Simulation summary

1. ordered Mg0.5Hg0.5Te (Pmn21): AM05 volume per atom 32.2 A^3/atom
2. WRu2Zn (Fm-3m): vdW-DF3-opt1 volume per atom 14.0 A^3/atom
3. BaLaRh2Ge2 (P4mm): HSE12s (remark: doubtful: it relaxed to a cell whose proportions differ from the given one's by over 8%) volume per atom 25.7 A^3/atom
4. AuO2F6 (P-1), 1 GPa: r2SCAN+D3(BJ) volume per atom 12.5 A^3/atom; vs observed: AuO2F6 (P-1) at ambient pressure: volume = 13.06 Å³/atom (diffraction)
5. Rb2CaCl2I2 (I4/mmm): HSE06 volume per atom 39.3 A^3/atom
6. MgAl2GeN4 (I-42m): SevenNet-0 (machine-learned potential) volume per atom 11.3 A^3/atom
7. AuSn2 (Pnnm), +1.5% biaxial strain in the (010) plane: PBEsol volume per atom 25.2 A^3/atom; vs observed: unstrained AuSn2 (Pbca): volume = 23.72 Å³/atom (diffraction)
8. Na2AcLuSe4 (P2/m): MACE-MPA-0+D3(BJ) (machine-learned potential) volume per atom 26.1 A^3/atom
9. Cr5Cu (Cmmm): r2SCAN+rVV10 volume per atom 11.3 A^3/atom
10. Cd3MnSe4 (R3m): PBEsol (remark: not the ground state) volume per atom 27.1 A^3/atom
11. CeLiGe (P63/mmc): PBEsol volume per atom 20.3 A^3/atom
12. Ta2Zr (C2/m): r²SCAN volume per atom 19.8 A^3/atom
13. ordered Mg0.5Cd0.5S (P4/mmm): rev-vdW-DF2 volume per atom 19.2 A^3/atom
14. silicon carbide (SiC) (Amm2): HSE06 volume per atom 10.9 A^3/atom; vs observed: SiC (R3m): volume = 10.33 Å³/atom (diffraction)
15. RbNa2H3 (Immm): r²SCAN volume per atom 18.3 A^3/atom
16. Sn3Si2Ge (Imm2), (001)-plane biaxial strain: -1.5%: PET-OMat-S+D3(BJ) (machine-learned potential) volume per atom 27.0 A^3/atom
17. ZnCd2S3 (Cmc21): PET-OMAD-S+D3(BJ) (machine-learned potential) volume per atom 22.1 A^3/atom
18. antifluorite disodium sulfide (Fm-3m): PBEsol volume per atom 22.8 A^3/atom; vs observed: volume = 23.39 Å³/atom (diffraction)
19. FeRu3Ga12 (Amm2), (001)-plane biaxial strain: +1.2%: PET-MAD-S 1.6 (machine-learned potential) volume per atom 17.4 A^3/atom
20. LaNb2Ru3 (P4/mmm): r²SCAN volume per atom 18.0 A^3/atom
21. GeSe2 (I4/mcm): LDA volume per atom 21.5 A^3/atom
22. Ta8Hg (I4/mmm): LDA volume per atom 17.5 A^3/atom
23. CdZn3TeSe3 (Pm): r²SCAN volume per atom 25.6 A^3/atom
24. WNb2C3 (Cm): PET-MAD-S 1.6 (machine-learned potential) volume per atom 11.3 A^3/atom
25. Au5Sn2 (P4/mmm): MACE-MPA-0 (machine-learned potential) volume per atom 21.1 A^3/atom
26. TaNbCo4B4 (Cmmm): PBEsol volume per atom 9.4 A^3/atom
27. ZnPt2In (Pmm2): r²SCAN volume per atom 16.0 A^3/atom
28. CaRhN (P4/mmm): LDA volume per atom 15.2 A^3/atom
29. PtNi2Ga (I-4m2): HSE06 (remark: doubtful) volume per atom 12.9 A^3/atom
30. YFe2Ga2C (P4/mmm), (001)-plane biaxial strain: -1.5%: HSE06 volume per atom 13.1 A^3/atom
31. TaNbMo2C3 (R3m): HSE06 volume per atom 11.6 A^3/atom
32. Bi2N (R-3m): HSE06+D3(BJ) volume per atom 20.2 A^3/atom